{"formula": "In₄As₃N", "sg": "#215", "xc": "MACE-MPA-0 (machine-learned potential)", "volume [Å^3/atom]": 25.4}
{"formula": "SrCaO₂", "sg": "#166", "case": "at p = 4 GPa", "xc": "rigid-ion Morse (force field)", "volume [Å^3/atom]": 14.6}
{"formula": "CdSb (cadmium monoantimonide)", "sg": "#61", "measured": "volume 28.46 Å³/atom (diffraction)", "xc": "r2SCAN+rVV10", "volume [Å^3/atom]": 29.0}
{"formula": "MoSn₃S₈", "sg": "#166", "xc": "MACE-MPA-0 (machine-learned potential)", "volume [Å^3/atom]": 23.3}
{"formula": "NaMgF₃ (sodium magnesium trifluoride)", "sg": "#221", "measured": "NaMgF3 (Pnma): volume 11.18 Å³/atom (150 K, diffraction)", "xc": "DFT-r2SCAN", "volume [Å^3/atom]": 11.8}
{"formula": "ThSn", "sg": "#221", "xc": "PBEsol+SOC", "volume [Å^3/atom]": 27.9}
{"formula": "Cd₂Hg₂STe₃", "sg": "#6", "case": "(100) biaxial strain, ε = -1.2%", "xc": "PET-OMAD-S+D3(BJ) (machine-learned potential)", "volume [Å^3/atom]": 30.5}
{"formula": "WMoSe6", "sg": "Pmma", "case": "at 0.5 GPa", "xc": "PBE+D3(BJ)", "volume [Å^3/atom]": 31.5}
{"formula": "Al₃As₂Sb", "sg": "#156", "case": "(0001) biaxial strain, ε = +0.5%", "xc": "r2SCAN+D3(BJ)", "volume [Å^3/atom]": 24.8}
{"formula": "Ruddlesden–Popper dipotassium nickel tetrafluoride", "measured": "volume 14.99 Å³/atom (diffraction)", "xc": "SevenNet-0 (machine-learned potential)", "volume [Å^3/atom]": 15.8}
{"formula": "Bi₂O₂Te (bismuth oxytelluride)", "sg": "#139", "xc": "DFT-PBE", "volume [Å^3/atom]": 20.8}
{"formula": "LaYB₈C₄", "sg": "#139", "xc": "PET-OMat-S (machine-learned potential)", "volume [Å^3/atom]": 9.3}
{"formula": "TiO2", "sg": "P3221", "measured": "TiO2 (P42/mnm): volume 10.41 Å³/atom (diffraction)", "xc": "DFT-PBEsol", "volume [Å^3/atom]": 19.7}
{"formula": "half-Heusler YNiBi", "sg": "F-43m", "xc": "PET-OMAD-S (machine-learned potential)", "volume [Å^3/atom]": 21.8}
{"formula": "Co₃PdSi₄", "sg": "#146", "xc": "GFN1-xTB (tight binding)", "volume [Å^3/atom]": 12.3}
{"formula": "Pb7S4Se3", "sg": "R-3m", "case": "-3% uniaxial strain along [11-20]", "xc": "DFT-PBE", "volume [Å^3/atom]": 27.9}